First-principles data

We ran PBE on tellurium-site phosphorus (PTe) in Ge1 Te1 Zr1 (No. 129) (1 in 8) and found that its energy of substitution is 0.15 eV.
We ran PBEsol on aluminum-site tin (SnAl) in lanthanum yttrium aluminum oxide (LaYAl2O6) (No. 155) (1 in 8) and found that its net spin magnetization integrated over the cell is 1 μB and its largest atomic spin magnetic moment is 0.232 μB.
We ran HSE06 on a (001) slab of rock salt ScN (18.0 Å film) and found that its ionization energy is 3.98 eV.
When oxygen-site chlorine (ClO) in calcite-type CrBO3 (8.33% Cl) is calculated with PBEsol, the calculated maximum bandgap in the neighbourhood of the Fermi energy is 0.759 eV and the calculated energy of the lowest unoccupied state relative to the highest occupied state is 0.184 eV.
When Ge1 Hf1 O8 Si2 (No. 21) is calculated with PBEsol, the transverse sound velocity vt of the polycrystalline aggregate is 3.532 km s⁻¹ and the Debye temperature from elastic constants is 541.2 K.
We ran PBE on a (11-20) slab of ordered Cd0.5Mg0.5Te (No. 156) (11.4 Å film) and found that its EA is 3.74 eV.
We ran PBEsol on lanthanum nickel germanide (LaNi2Ge2) (No. 139) and found that its formation energy is -0.72 eV/atom.
When neutral carbon on the nitrogen site (CN) in C1 N2 Ta6 (No. 162) (27-atom cell) is calculated with PBE, the mean outward displacement of first-shell atoms from the defect site is 0.001 Å and the largest displacement of a host atom is 0.018 Å.
We ran HSE06+D3(BJ)-ATM on Ga12 S2 Se1 Te9 (No. 157) and found that its calculated electronic band gap is 0.90 eV.
We ran PBE on carbon-site nitrogen (NC) (next to 3 Ta and 3 Ti) in tantalum titanium carbide (Ta2TiC3) (No. 164) (1 in 12) and found that its energy of substitution is -1.14 eV.
When Ge1 O8 Si2 Sn1 (No. 47) is calculated with PBE0@PBE, the calculated electronic band gap is 5.00 eV.
We ran PBEsol on gallium aluminum arsenide (GaAl5As6) (No. 6) and found that its formation energy is -0.41 eV/atom.
When the (10-10) surface of wurtzite InP (P63mc) (7.1 Å film) is calculated with PBE+D3, the calculated direct band gap is 1.290 eV. Measurements on InP (P63mc) find a band gap of 1.42 eV (nanostructure, 300 K, photoluminescence).
We ran LDA on a 2D slab of CdI2-type GeI2 (No. 164) (1 layer) and found that its ionization energy is 5.85 eV.
When a (110) slab of nantokite (CuCl) (5.6 Å film) is calculated with LDA, the ionization energy is 5.63 eV.
We ran PBEsol on intermetallic Mn3Sn (No. 194) and found that its cell parameter a is 5.367 Å and its unit-cell edge length c is 4.248 Å.
When Si (No. 12) is calculated with PBE, the cell parameter a is 13.91 Å, the b lattice parameter is 3.868 Å, the unit-cell edge length c is 6.361 Å, the theoretical density is 2.196 g cm⁻³, the nearest-neighbor distance averaged over all atoms is 2.349 Å and the conventional unit cell angle β is 96.84 °. Experiment gives Si (Fd-3m) a density of 2.3 g/cm³ (bulk).
When the (11-20) surface of Ti (P6/mmm) (6.8 Å film) is calculated with PBEsol, the nearest-neighbor distance averaged over all atoms is 2.628 Å, the film thickness measured between the outermost atomic centers is 4.391 Å and the shortest interatomic distance d_min is 2.543 Å.
When the (11-20) surface of HfTaCN (R3m) (6.3 Å film) is calculated with PBEsol, the surface energy γ is 3.29 J/m^2.
When a (110) slab of ordered K0.5Rb0.5Au (No. 225) (14.5 Å film) is calculated with r²SCAN+rVV10, the EA is 2.83 eV.
When barium zinc oxide (BaZnO2) (No. 152) is calculated with PBE0@PBE, the calculated electronic band gap is 4.60 eV.
When a (11-20) slab of Cd5 S3 Se1 Te1 (No. 160) (6.4 Å film) is calculated with PBEsol, the surface energy γ is 0.36 J/m^2.
We ran r²SCAN on Sn substituting for P (next to 1 Al and 3 Ga) in Ga2AlP2As (P3m1) (25% Sn) (remark: doubtful) and found that its net spin magnetization integrated over the cell is 0.306 μB and its largest atomic spin magnetic moment is 0.078 μB.
When ordered Sn0.5Si0.5O2 (No. 20) is calculated with PBEsol, the Voigt–Reuss–Hill shear modulus is 15.81 GPa and the E_VRH is 30.55 GPa.
When a (100) slab of Ga1 Se1 Te1 Tl1 (No. 127) (8.5 Å film) is calculated with PBE, the nearest-neighbor distance averaged over all atoms is 2.717 Å, the film thickness measured between the outermost atomic centers is 7.180 Å and the shortest interatomic distance d_min is 2.432 Å.
When a neutral native arsenic interstitial (As_i) in gallium aluminum arsenide (Ga5Al2As7) (No. 8) (42-atom cell) is calculated with PBE (remark: doubtful), the net spin magnetization integrated over the cell is 0.333 μB and the largest atomic spin magnetic moment is 0.044 μB.
When a (110) slab of intermetallic PtPdZn2 (No. 47) (4.4 Å film) is calculated with PBE, the workfunction is 4.71 eV.
When AlGa3Sb4 (P-43m) is calculated with PBE, the maximum zone-centre phonon frequency ω_max of the modelled cell is 299.9 cm-1 and the ΔH_mix relative to GaSb (F-43m) and AlSb (F-43m) is 2.952 meV atom⁻¹.
When Ca3SSe2 (P-6m2) is calculated with PBE, the hole effective mass mh* harmonically averaged over directions is 0.609 mₑ, the Voigt–Reuss–Hill shear modulus is 30.05 GPa, the E_VRH is 74.98 GPa, the elastic stiffness c11 is 88.73 GPa and the elastic stiffness c12 is 30.51 GPa.
When ordered Sn0.25Si0.75 (No. 156) is calculated with r²SCAN, the cell parameter a is 4.024 Å, the unit-cell edge length c is 6.688 Å, the theoretical density is 3.593 g cm⁻³, the nearest-neighbor distance averaged over all atoms is 2.421 Å and the average distance between Si and its 4 nearest neighbours is 2.460 Å.
We ran PBE on a film, in (0001) orientation, of Ag (about 7 Å thick) and found that its workfunction is 4.61 eV.
We ran AM05 on antifluorite K2ReCl6 (Fm-3m) (remark: not the ground state) and found that its largest atomic spin magnetic moment is 2.317 μB. When it is measured, the ordered moment is 2.6 μB (for Re, neutron diffraction).